{"compound": "orthorhombic LaPdGa₂", "space_group": "#63", "method": "r²SCAN", "V/N [Å^3/atom]": 20.3}
{"compound": "LiTi2Cl6", "space_group": "C2", "method": "r2SCAN+U+rVV10", "V/N [Å^3/atom]": 21.9}
{"compound": "monoclinic LaYOSe₂", "space_group": "#11", "method": "r2SCAN+rVV10", "V/N [Å^3/atom]": 24.5}
{"compound": "Th2NCl2", "space_group": "P-3m1", "method": "r2SCAN+rVV10", "V/N [Å^3/atom]": 23.0}
{"compound": "orthorhombic titanium(III) chloride (TiCl₃)", "space_group": "#71", "method": "r2SCAN+rVV10", "V/N [Å^3/atom]": 22.6, "experimental value": "TiCl3 (R-3): volume 24.04 Å³/atom (diffraction)"}
{"compound": "rhombohedral Li₂FeMoO₆", "space_group": "#146", "method": "r²SCAN", "V/N [Å^3/atom]": 9.6}
{"compound": "CsRbAu2", "space_group": "Amm2", "method": "PBE", "V/N [Å^3/atom]": 40.1}
{"compound": "orthorhombic TaIrBe", "space_group": "#62", "method": "PBE", "V/N [Å^3/atom]": 14.1}
{"compound": "cubic TiAuGa", "space_group": "#216", "method": "r2SCANh", "V/N [Å^3/atom]": 18.3}
{"compound": "tetragonal BaAu₂Se₂", "space_group": "#141", "method": "PBE", "V/N [Å^3/atom]": 30.7}
{"compound": "orthorhombic lanthanum manganese oxide (LaMnO₃)", "space_group": "#74", "method": "r2SCAN+U", "V/N [Å^3/atom]": 12.1, "experimental value": "LaMnO3 (Pnma): volume 12.14 Å³/atom (diffraction)"}
{"compound": "MnF3", "space_group": "C2/c", "method": "PBE+U", "V/N [Å^3/atom]": 13.9, "experimental value": "volume 12.55 Å³/atom (diffraction)"}
{"compound": "MgMnCl4", "space_group": "Fdd2", "method": "r2SCAN+U", "V/N [Å^3/atom]": 22.2}
{"compound": "orthorhombic Mn(AsF₆)F₂", "space_group": "#44", "method": "r2SCAN+U+rVV10", "V/N [Å^3/atom]": 12.1}
{"compound": "orthorhombic Cs₂NaAlBi₂", "space_group": "#72", "method": "r2SCAN+rVV10", "V/N [Å^3/atom]": 38.5}
{"compound": "orthorhombic LuSBr", "space_group": "#59", "method": "r²SCAN", "V/N [Å^3/atom]": 29.4}
{"compound": "hexagonal ErAgSn", "space_group": "#186", "method": "PBE", "V/N [Å^3/atom]": 23.6}
{"compound": "monoclinic Dy₂CoCrO₆", "space_group": "#14", "method": "BEEF-vdW", "V/N [Å^3/atom]": 10.9}
{"compound": "orthorhombic LuPt₂Si₂", "space_group": "#67", "method": "r²SCAN", "V/N [Å^3/atom]": 16.7, "experimental value": "LuPt2Si2 (I4/mmm): volume 16.67 Å³/atom (diffraction)"}
{"compound": "monoclinic CaBe(CO₃)F₂", "space_group": "#6", "method": "r²SCAN", "V/N [Å^3/atom]": 11.4}
{"compound": "LiMgAs", "space_group": "F-43m", "method": "HSEsol", "V/N [Å^3/atom]": 19.2}
{"compound": "cubic IrBe₅", "space_group": "#216", "method": "r²SCAN", "V/N [Å^3/atom]": 8.7}
{"compound": "triclinic PSOF₇", "space_group": "#1", "method": "r2SCAN+D4", "V/N [Å^3/atom]": 14.5}
{"compound": "orthorhombic Cs₂Mn₃Te₄", "space_group": "#21", "method": "r2SCAN+rVV10", "V/N [Å^3/atom]": 34.5, "experimental value": "Cs2Mn3Te4 (Ibam): volume 35.18 Å³/atom (108 K, diffraction)"}
{"compound": "BaVN2Br", "space_group": "C2221", "method": "r2SCAN+rVV10", "V/N [Å^3/atom]": 19.7}
{"compound": "Ba2Pt9B6", "space_group": "P6/mmm", "method": "r²SCAN", "V/N [Å^3/atom]": 15.8}
{"compound": "tetragonal KTlH₂S₂", "space_group": "#87", "method": "r²SCAN", "V/N [Å^3/atom]": 21.2}
{"compound": "Ti2Ta6O11", "space_group": "P-3m1", "method": "PBE", "V/N [Å^3/atom]": 12.5}
{"compound": "tetragonal Ca₃BN₃", "space_group": "#123", "method": "r2SCAN+rVV10", "V/N [Å^3/atom]": 14.4, "experimental value": "volume 14.78 Å³/atom (diffraction)"}
{"compound": "triclinic BiAu₃I₆", "space_group": "#2", "method": "r2SCAN+rVV10", "V/N [Å^3/atom]": 37.2}
{"compound": "orthorhombic ScCrCoB₆", "space_group": "#51", "method": "PBE", "V/N [Å^3/atom]": 8.3}
{"compound": "rhombohedral calcium acetylide (CaC₂)", "space_group": "#166", "method": "r²SCAN", "V/N [Å^3/atom]": 16.9, "experimental value": "CaC2 (P-1): volume 16.32 Å³/atom (diffraction)"}